First-principles data

With MACE-MPA-0 (machine-learned potential), we obtain for GaY₃O in Pm3̄m, cubic an energy of formation of -1.48 eV per atom.
Calculations on UPSe in P4/nmm, tetragonal with r2SCAN meta-GGA yield a net moment of 0.83 μB per atom. As measured, UPSe (I4/mmm) has a saturation moment per atom of 0.3433 μB (5 K, spontaneous moment from easy-axis magnetisation).
With r2SCAN meta-GGA, we obtain for ZnMnMg in P4/nmm, tetragonal (remark: doubtful: a missing or small moment may come from starting with too little spin, or none) an energy of formation of 0.20 eV per atom.
With DFT-LDA, we obtain for NbRhAuZn in I-4m2 (remark: doubtful: it includes the strain energy of another functional's geometry) an energy of formation of -0.26 eV per atom.